First-principles data

formula & space group & system & method & remark & result & observed \\
\hline
SrMn9P5 & P63/mmc, no. 194 & - & PBE & - & lattice constant a 6.813 Å; lattice constant c 10.00 Å & - \\
ScVSi2 & Pmn21 & - & PET-OMat-S (machine-learned potential) & - & volume 15.5 Å³ per atom & - \\
MgScGaO4 & Imma, no. 74 & - & r2SCAN & - & calculated band gap 4.07 eV & - \\
Pb2CGe & P3m1 & - & PBE & - & energy of formation 1.00 eV per atom & - \\
In6As5Sb & Cm, no. 8 & - & PET-OMat-S (machine-learned potential) & - & energy of formation -0.20 eV per atom & - \\
TiCo2Al2 & I4mm, no. 107 & +2% uniaxial strain parallel to [100] & PBEsol & - & density of states within about 0.2 eV of the Fermi level 0.768 states/eV per atom; energy relative to the unstrained cell 2.642 meV/atom; uniaxial stress, positive in tension 3.194 GPa & - \\
AuCu3-type LaPd3 & - & - & PBE & without LO-TO splitting & top optical phonon 147 cm⁻¹ & - \\
TaNbN2 & Pmm2, no. 25 & +3% [100]/[001] shear strain & MACE-MPA-0 (machine-learned potential) & - & energy relative to the unstrained cell 3.936 meV/atom; shear stress 3.842 GPa & - \\
SnSi3C4 & P3m1, no. 156 & under biaxial strain of +2.25% in the (0001) plane & LDA & - & volume 11.9 Å³ per atom & - \\
Hf2ZrTi2N5 & R-3m & +1.5% uniaxial strain along [0001] & PBE & - & mean transverse strain -0.426 % & - \\
rock-salt cesium chloride & Fm-3m, no. 225 & - & PBE & - & volume 44.2 Å³ per atom & volume 43.24 Å³/atom (diffraction) \\
TaNbP2 & C2, no. 5 & Imm2 atomic arrangement & PBEsol & - & volume 15.5 Å³ per atom & - \\
SnVGe2 & P-4m2 & - & PBEsol & - & density 5.163 g/cm³; mean distance to the nearest neighbour 2.488 Å; lattice constant a 4.225 Å; lattice constant c 5.675 Å; mean distance from the V site to its 4 nearest neighbours 2.423 Å & - \\
CdZrO2Br2 & P4mm, no. 99 & under 4 GPa & r2SCAN+rVV10 & - & mean electron mass 0.38 electron masses & - \\
InGaAlAs3 & Cm & - & SevenNet-0 (machine-learned potential) & - & lowest optical phonon at the zone centre (negative if imaginary) 66.32 cm⁻¹ & - \\
K3NaFeCl6 & R-3m, no. 166 & - & SCAN & - & largest spin moment on one atom 3.607 μB & - \\
GeSi9 & R3m, no. 160 & - & GFN1-xTB (tight binding) & - & mean electron mass 0.38 electron masses & - \\
HfTiO4 & P21212 & - & PBEsol & - & static permittivity 54.7 & HfTiO4 (phase not stated): static permittivity 34.6 (ceramic, furnace-cooled (low) form) \\
GeSi3 & P-4m2, no. 115 & under biaxial strain of +2.4% in the (100) plane & PBEsol & - & lowest optical phonon at the zone centre (negative if imaginary) 122.4 cm⁻¹ & - \\
PdNiSi & F-43m, no. 216 & - & PBE & - & density of states within about 0.2 eV of the Fermi level 0.592 states/eV per atom; mean Fermi velocity 6.823 10⁵ m/s & - \\
HgV3O7 & R-3 & - & PBE+U & - & net moment 0.00 μB per atom & - \\
cristobalite-type aluminium phosphate & I-4, no. 82 & - & r2SCAN & - & bulk modulus 21 GPa & AlPO4 (phase not stated): bulk modulus 36 GPa \\
Hf2TiMoN4 & R3m & +0.75% biaxial strain in the (11-20) plane & PET-OMAD-S (machine-learned potential) & - & volume 10.6 Å³ per atom & - \\
YSc2In2N5 & R-3m, no. 166 & +2% uniaxial strain parallel to [1-100] & PBEsol & - & mean transverse strain -0.459 % & - \\
MgZnO2 & P3m1 & -1.5% biaxial strain in the (0001) plane & HSE06@PBE & - & calculated smallest direct gap 3.596 eV & MgZnO2 (alloy, P63mc): band gap 4.5 eV (film) \\
thallium lead iodide (TlPbI3) & Pm-3m, no. 221 & - & SevenNet-0 (machine-learned potential) & - & volume 50.2 Å³ per atom & TlPbI3 (Cmcm): volume 40.81 Å³/atom (diffraction) \\
SnSiO4 & P2, no. 3 & at the lattice parameters of TiSiO4 & r2SCAN0 & - & calculated smallest direct gap 5.702 eV & - \\
TiTaSi2 & Pmm2, no. 25 & - & PET-MAD-S 1.6 (machine-learned potential) & - & volume 15.2 Å³ per atom & - \\
MoSTe & - & isolated sheet, isotropic in-plane strain of +1% & r2SCAN & - & energy relative to the unstrained cell 2.468 meV/atom; mean in-plane stress, positive in tension 1.305 N/m & - \\
MgCd2ZnO4 & P3m1, no. 156 & under biaxial strain of -1.2% in the (10-10) plane & HSE06 & - & calculated smallest direct gap 1.492 eV & - \\
BaZrAl4Ge4 & P2/m, no. 10 & under biaxial strain of -1% in the (001) plane & PBE & - & lattice constant a 6.951 Å; lattice constant b 4.224 Å; lattice constant c 7.487 Å; density 4.736 g/cm³; mean distance to the nearest neighbour 2.628 Å; shortest distance from Ba to its first shell of neighbours 3.127 Å & - \\
CsCl-type TiRh & - & - & SevenNet-0 (machine-learned potential) & - & volume 15.1 Å³ per atom & TiRh (P4/mmm): volume 14.95 Å³/atom (diffraction) \\